DFT results

Compound; Symmetry; Case; Method; Remark; Result; experimental value
niobium monophosphide; I41md; +0.5% isotropic strain within the (001) plane; r2SCAN; -; wavenumber of the lowest-lying optical phonon at the Brillouin zone centre (negative if imaginary) 181.0 cm⁻¹; -
EuAg3; Fm-3m; -; PET-OMat-S (machine-learned potential); -; wavenumber of the lowest-lying optical phonon at the Brillouin zone centre (negative if imaginary) 65.91 cm⁻¹; -
CaCl2-type calcium dibromide; -; (100) in-plane biaxial strain of +2.4%, no out-of-plane cell relaxation; PBEsol; -; wavenumber of the lowest-lying optical phonon at the Brillouin zone centre (negative if imaginary) 26.33 cm⁻¹; -
In2GaN3; P-3m1; (10-10) in-plane biaxial strain of +2.25%, no out-of-plane cell relaxation; GFN1-xTB (tight binding); -; wavenumber of the lowest-lying optical phonon at the Brillouin zone centre (negative if imaginary) 46.85 cm⁻¹; -
NbSiAs; P4/nmm; -; AM05; -; wavenumber of the lowest-lying optical phonon at the Brillouin zone centre (negative if imaginary) 108.8 cm⁻¹; -
InGaPAs; Pmm2; (001) in-plane biaxial strain of +1.5%, no out-of-plane cell relaxation; PBE; -; wavenumber of the lowest-lying optical phonon at the Brillouin zone centre (negative if imaginary) 67.68 cm⁻¹; -
wurtzite ZnSe; P63mc; -; PET-OMAD-S (machine-learned potential); -; wavenumber of the lowest-lying optical phonon at the Brillouin zone centre (negative if imaginary) 54.61 cm⁻¹; -
plumbic iodide; P-43m; -; LDA; -; wavenumber of the lowest-lying optical phonon at the Brillouin zone centre (negative if imaginary) 26.57 cm⁻¹; -
In2GaAl2N5; Cm; -; PET-MAD-S 1.6 (machine-learned potential); -; wavenumber of the lowest-lying optical phonon at the Brillouin zone centre (negative if imaginary) 94.42 cm⁻¹; -
W3Ta5; Cmm2; -; EAM (force field); -; wavenumber of the lowest-lying optical phonon at the Brillouin zone centre (negative if imaginary) 32.70 cm⁻¹; -
IrVO3; R3c; -; SevenNet-0 (machine-learned potential); not the ground state; wavenumber of the lowest-lying optical phonon at the Brillouin zone centre (negative if imaginary) 120.3 cm⁻¹; -
ScInN2; R-3m; -1.2% biaxial strain in the (0001) plane; PBEsol; -; wavenumber of the lowest-lying optical phonon at the Brillouin zone centre (negative if imaginary) 137.2 cm⁻¹; -
WMoS2Se2; P-6m2; -3.6% biaxial strain in the (0001) plane; GFN1-xTB (tight binding); doubtful: it relaxed to a cell whose proportions differ from the given one's by over 8%; wavenumber of the lowest-lying optical phonon at the Brillouin zone centre (negative if imaginary) 23.92 cm⁻¹; -
Zn2SeS; P-4m2; -1% biaxial strain in the (001) plane; Stillinger-Weber (force field); -; wavenumber of the lowest-lying optical phonon at the Brillouin zone centre (negative if imaginary) 138.5 cm⁻¹; -
ordered InP0.5As0.5; P-4m2; -; PBEsol; -; wavenumber of the lowest-lying optical phonon at the Brillouin zone centre (negative if imaginary) 55.64 cm⁻¹; -
Ta3Mo2; Fmmm; -; SevenNet-l3i5 (machine-learned potential); -; wavenumber of the lowest-lying optical phonon at the Brillouin zone centre (negative if imaginary) 50.02 cm⁻¹; -
Li2CdSiS4; I-4; -; r2SCAN; -; wavenumber of the lowest-lying optical phonon at the Brillouin zone centre (negative if imaginary) 89.53 cm⁻¹; -
Fe3PtCo2; P4/mmm; -; PET-OMat-S (machine-learned potential); -; wavenumber of the lowest-lying optical phonon at the Brillouin zone centre (negative if imaginary) 79.40 cm⁻¹; -
InAlP2; P3m1; -; PBEsol; -; "wavenumber of the lowest-lying optical phonon at the Brillouin zone centre (negative if imaginary) 71.94 cm⁻¹; ⟨ε∞⟩ 9.365; mean long-wavelength refractive index 3.060"; InAlP2 (alloy, F-43m): refractive index = 2.9251 (film, at 1735.21 nm, spectroscopic ellipsometry at 1.735 µm)
Sr2ZrSnO6; Pmm2; -; MACE-MPA-0 (machine-learned potential); -; wavenumber of the lowest-lying optical phonon at the Brillouin zone centre (negative if imaginary) 10.40 cm⁻¹; -
BaNaAgSnSe4; C2; at 1 GPa; r2SCAN+D3(BJ); -; "wavenumber of the lowest-lying optical phonon at the Brillouin zone centre (negative if imaginary) 30.12 cm⁻¹; ⟨ε∞⟩ 6.100; mean long-wavelength refractive index 2.470"; -
half-Heusler TaFeSb; -; -; LDA; -; wavenumber of the lowest-lying optical phonon at the Brillouin zone centre (negative if imaginary) 189.5 cm⁻¹; -
ZrSn3O6; P4/mmm; -; SevenNet-0 (machine-learned potential); -; wavenumber of the lowest-lying optical phonon at the Brillouin zone centre (negative if imaginary) -180.5 cm⁻¹; -
In3PAs2; P3m1; +2% uniaxial strain along [0001], other dimensions held; GFN1-xTB (tight binding); -; wavenumber of the lowest-lying optical phonon at the Brillouin zone centre (negative if imaginary) 24.11 cm⁻¹; -